AuIr2La2 (space group Immm) by vdW-DF-cx (remark: doubtful: it includes the strain energy of another functional's geometry) -> formation energy per atom -0.63 eV/atom
BiZrSe (space group Immm) by HSE -> mean atomic volume 24.6 Å3/atom
Mg2PbSnS4 (space group P2/m) by GGA-PBEsol -> lowest optical phonon frequency at Γ (imaginary shown as negative) 50.47 cm⁻¹
RuMoSi4C6 (space group P3m1) by r2SCAN+SOC -> calculated bandgap energy 0.00 eV
BeLiP (space group P63/mmc) by GGA-PBEsol -> conduction-band effective mass 0.27 mₑ
MgScTiCSn (space group Pmmm), +0.75% [010] uniaxial strain by SOGGA -> mean atomic volume 16.5 Å3/atom
Cr3Si-type AlMo3 by TM -> formation energy per atom -0.24 eV/atom
Cu2TiS3 (space group C2/m) by PET-OMAD-S (machine-learned potential) -> formation energy per atom -0.83 eV/atom
YP2 (space group P6/mmm) by GGA-PBEsol -> mean atomic volume 18.1 Å3/atom
LuO3 (space group Cmcm), +2% (001) biaxial strain by r2SCAN+rVV10 -> D(E) averaged from about 0.2 eV below to about 0.2 eV above E_F 1.085 states/eV per atom, elastic strain energy 3.562 meV atom⁻¹, average in-plane stress (σ_xx + σ_yy)/2 (tensile > 0) 2.745 GPa
TiNa2K2Te4 (space group C222), +1% (100) biaxial strain by r²SCAN -> mean atomic volume 41.4 Å3/atom
InAuPd (space group Imma) by GGA-PBEsol -> Debye characteristic temperature from elastic data 236.5 K
TiNb3TaN5 (space group P3m1) by PET-OMat-S (machine-learned potential) -> lowest optical phonon frequency at Γ (imaginary shown as negative) 89.00 cm⁻¹
La2CaSiN (space group P4/mmm) by rev-vdW-DF2 -> calculated bandgap energy 0.00 eV
Cd3MgS4 (space group I-42m) by HSE -> calculated bandgap energy 2.69 eV
SnHf3Se5Te3 (space group P3m1) by rVV10 -> mean atomic volume 28.3 Å3/atom
AlInP2 (space group P3m1) by QSGW -> calculated bandgap energy 2.44 eV; vs measured: In0.5Al0.5P (zincblende random alloy, F-43m): smallest direct gap 2.6 eV (film, low-temperature optical absorption)
Y4InGaN6 (space group P2/m) by LMBJ -> calculated direct gap E_g,dir 2.091 eV
CaScSe2 (space group R-3m) by rVV10 -> formation energy per atom -1.78 eV/atom
AlGa7Te8 (space group P3m1) by LDA (remark: doubtful: it includes the strain energy of another functional's geometry) -> formation energy per atom -0.29 eV/atom
AlRu (space group I41/amd), in the RuPt lattice by MGGAC -> D(E) averaged from about 0.2 eV below to about 0.2 eV above E_F 1.082 states/eV per atom, mean Fermi speed 2.815 10⁵ m/s
Bi2Pb2STe4 (space group R3m) by rVV10 (remark: without LO-TO splitting) -> highest-frequency Γ mode without LO–TO splitting 185 cm⁻¹
Cs4HFBr2 (space group P2/m) by EV93 -> conduction-band effective mass 0.70 mₑ
AgTi6Sb2 (space group P-62m) by HISS+SOC -> calculated bandgap energy 0.00 eV